Calculated properties

1. Pd3Bi2MnO8 [P-1], Sb substituting for Bi, 1 in 4: HSE06 density of states N(E) averaged over approximately E$_F$ ± 0.4 eV 0.026 states/eV per atom, electron spin polarization in an energy window around E$_F$ 47.49 %, total spin magnetic moment of the cell 6 Bohr magnetons, maximum site-projected spin moment 2.848 Bohr magnetons
2. InGa$_5$S$_6$ [#156], substitutional aluminum on the indium site (Al$_{\mathrm{In}}$), 1-in-4 replacement: r²SCAN+D3(BJ) lattice parameter along the a axis 3.620 Å, c-axis length 23.44 Å, average distance from the dopant site to its 4 nearest neighbors 2.336 Å, atomic volume change ΔΩ/Ω$_0$ -0.804 %
3. SrPtAgGa$_2$ [#129], (100) slab, t$_{film}$ = 8.8 Å: r2SCAN work function 3.65 eV
4. HfZr2N3 [P21/m]: HSE06 theoretical energy band gap 0.00 eV
5. CsGaS3 [P21/c]: evGW@r²SCAN theoretical largest spacing between adjacent energy levels near the Fermi level 5.266 eV, theoretical energy gap between occupied and unoccupied states 5.266 eV; vs experiment: band gap 2.78 eV (powder, optical absorption edge)
6. Ta$_5$Pt [#12], (100) slab, t$_{film}$ = 19.3 Å: HSE06 work function 4.17 eV
7. Cd$_6$ZnS$_4$Se$_3$ [#160], substitutional arsenic on the sulfur site (As$_{\mathrm{S}}$) (site 3 of 4), 1-in-12 replacement: MACE-MPA-0 (machine-learned potential) ΔE$_{sub}$ 1.38 eV
8. Hf$_4$Te$_3$SeH$_4$I$_4$ [#160]: SCAN+rVV10 electron effective mass 0.54 m_e
9. Hf$_6$Ni$_2$CO [#12]: r2SCAN theoretical energy band gap 0.00 eV
10. AgFeI$_4$ [#82], neutral iron vacancy defect (v$_{\mathrm{Fe}}$), 30-atom cell, μ$_i$ = μ$_i$(pure element): PBEsol (remark: not the ground state) defect formation energy 1.87 eV
11. Cs$_2$LiMnO$_4$ [#36], substitutional nitrogen on the oxygen site (N$_{\mathrm{O}}$) (site 2 of 3), 1-in-16 replacement: PBEsol total spin magnetic moment of the cell 7 Bohr magnetons, maximum site-projected spin moment 1.438 Bohr magnetons
12. Rh$_5$Si$_3$ [#55]: PBEsol average volume per atom 13.0 A^3/atom
13. Mo2V2STe7 [P3m1], Ta substituting for V (6-fold site), 1 in 6: BEEF-vdW (remark: doubtful: it includes the strain energy of another functional's geometry) ΔE$_{sub}$ 0.08 eV
14. HfZr$_3$Ti$_2$N$_4$ [#8]: r²SCAN-L density of states N(E) averaged over approximately E$_F$ ± 0.4 eV 0.438 states/eV per atom
15. Ba$_2$CrO$_3$F [#129], neutral barium vacancy defect (v$_{\mathrm{Ba}}$) (next to 5 F and 4 O), 28-atom simulation cell: r2SCAN total spin magnetic moment of the cell 10 Bohr magnetons, maximum site-projected spin moment 2.347 Bohr magnetons
16. A15 Nb$_3$Ir, substitutional rhodium on the niobium site (Rh$_{\mathrm{Nb}}$), 1-in-24 replacement: r2SCAN ΔE$_{sub}$ 0.20 eV
17. Pt$_2$Pd$_8$Bi [#12]: PBEsol theoretical energy band gap 0.00 eV
18. Nb$_3$W$_2$Mo$_2$ [#166]: r2SCAN lattice parameter along the a axis 4.536 Å, c-axis length 19.50 Å, density ρ 12.02 g cm⁻³, mean nearest-neighbour (NN) spacing 2.759 Å, shortest interatomic distance 2.752 Å
19. Hf3ZrS5Te3 [Pm], I substituting for Te (next to 2 Hf and 1 Zr), 1 in 6: HSE12s theoretical largest spacing between adjacent energy levels near the Fermi level 0.283 eV, theoretical energy gap between occupied and unoccupied states 0.000 eV
20. SrHfO$_3$ [#63]: HSE06 theoretical largest spacing between adjacent energy levels near the Fermi level 5.598 eV, theoretical energy gap between occupied and unoccupied states 5.598 eV; vs experiment: SrHfO3 (cubic perovskite, Pm-3m): band gap 6.1 eV
21. MgSn3O4, sheet: LAK conduction band minimum below the vacuum level 2.84 eV
22. Nb$_3$Pd$_2$ [#139], (101) slab, t$_{film}$ = 5.5 Å: r²SCAN+SOC theoretical energy band gap 0.00 eV
23. FeCo2NiB4 [Pm], Cr substituting for Fe, 1 in 4: PBEsol ΔE$_{sub}$ 0.47 eV
24. benitoite-type BaSi$_4$O$_9$, substitutional titanium on the silicon site (Ti$_{\mathrm{Si}}$) (4-fold site), 1-in-8 replacement: DD-RSH-CAM theoretical largest spacing between adjacent energy levels near the Fermi level 8.558 eV, theoretical energy gap between occupied and unoccupied states 8.558 eV
25. In2Al2NAs3 [Amm2], neutral As-on-N antisite, 32-atom cell: r²SCAN+SOC density of states N(E) averaged over approximately E$_F$ ± 0.4 eV 0.089 states/eV per atom
26. YPt2In [P21/m], (010) surface, 6.5 Å film: PBEsol surface energy σ 1.46 J/m^2
27. Sr2Cu3Ga4Ge [P-4m2], Sn substituting for Ge, 1 in 4: PBEsol ΔE$_{sub}$ 0.05 eV
28. GaAl$_2$Te$_3$ [#12], atomically thin sheet, number of layers: 1: r²SCAN+D3(BJ) energy of cleavage 0.23 J/m^2
29. YTaAl [#129]: r²SCAN+SOC (remark: doubtful: it includes the strain energy of another functional's geometry) heat of formation -0.25 eV/atom
30. YB6 [Pm-3m], Br substituting for B, 1 in 24: SG4 (remark: doubtful: it includes the strain energy of another functional's geometry) ΔE$_{sub}$ 5.73 eV
31. Sc2PSb [P4/mmm]: r²SCAN+SOC density of states N(E) averaged over approximately E$_F$ ± 0.4 eV 0.129 states/eV per atom
32. Zn3S2Se [P3m1], (11-20) surface, 5.8 Å film: PBEsol+D3(BJ) (remark: doubtful: it includes the strain energy of another functional's geometry) surface energy σ 0.76 J/m^2